Simulation summary

We ran r2SCAN+U on Li2V5F12 in R-3 and found that its E_f is -2.93 eV/atom. We ran r²SCAN on BaSnMo2O6 in R3m and found that its volume is 13.2 A^3/atom. When LaRh4B in P6/mmm (ISPIN = 1) is calculated with r²SCAN, the E_f is -0.57 eV/atom. When ilmenite-type MgGeO3 in R-3 is calculated with r2SCANh, the magnetic moment is 0.00 μ_B/atom. When ErSI in Pmmn is calculated with rev-vdW-DF2 (remark: 4f levels left out), the theoretical energy gap is 2.45 eV. When Cs2LiCoCl6 in Pnnm is calculated with r2SCAN+rVV10, the E_f is -1.81 eV/atom. When RbEuBi in P4/nmm (U: 5, valence: 2) is calculated with r2SCAN+U, with Eu²⁺ and U = 5 eV, the energy position of the topmost occupied 4f state from r²SCAN+U is -1.2 eV and the bottom of the unoccupied 4f states (r2SCAN+U) is 9.3 eV. When Ba3Ti3O6(BO3)2 in P31m is calculated with r²SCAN, the magnetic moment is 0.00 μ_B/atom. When rock-salt NaF is calculated with r²SCAN, the density is 2.88 g/cm³, the energy above the lowest-energy combination of other phases is -639 meV atom⁻¹ and the cohesive energy Ec is 3.93 eV/atom. Experimentally, it has a density of 2.79 g/cm³ (villiaumite, cubic) and a cohesive energy of 3.96 eV per atom (NaCl type). We ran r²SCAN on RbTaN2 in I-42d and found that its volume is 19.6 A^3/atom. We ran PBE on MnS in P-3m1 and found that its density is 3.08 g/cm³, its energy above the lowest-energy combination of other phases is 46 meV atom⁻¹ and its cohesive energy Ec is 4.09 eV/atom. As measured, MnS (Fm-3m) has a cohesive energy of 185 kcal/mol (six-coordinate structure). As measured, MnS (α, cubic, Fm-3m) has a density of 4 g/cm³ (298 K). When SrAlF5 in C2/c is calculated with HSE06, the theoretical Eg (direct) is 9.30 eV. When CsCaCo2O6 in Fm-3m is calculated with r²SCAN, the volume is 11.4 A^3/atom. When Rb2TeSe4 in C2/m is calculated with r2SCAN, of the electrons alone, at long wavelengths, the refractive index n is 2.671 and the linear birefringence is 0.561. When K2LiLaBi2 in P-4m2 is calculated with r2SCAN+rVV10, the magnetic moment is 0.00 μ_B/atom. When NiCl2 in I212121 is calculated with PBE, the largest local moment is 1.37 μ_B, the saturation magnetization is 0.00 T and the magnetic energy difference ΔE = E_other − EFM (lowest-energy other order) is -4 meV per magnetic atom. In experiments on NiCl2 (R-3m), the ordered moment is 2.11 μB (for Ni).